Computed values

When CsRbPdSe2 (C2/m) (C2/m order with 36% unlike pairs) is calculated with HSE06, the density is 5.120 g/cm³, the mean distance to the nearest neighbour is 2.923 Å, the lattice constant a is 15.53 Å, the lattice constant b is 7.797 Å, the lattice constant c is 11.18 Å and the β of the conventional cell is 112.2 °.
We ran rMS-RPBEl on an ultrathin sheet of PbFI and found that its ionization potential is 6.51 eV.
When Al5Sb4As (R-3m) is calculated with LAK (remark: doubtful: it includes the strain energy of another functional's geometry), the energy of formation is 0.16 eV per atom.
We ran HSE06 on Ba2CdS3 (Pnma) and found that its volume is 28.5 Å³ per atom. Experimentally, it has a volume of 27.77 Å³/atom (diffraction).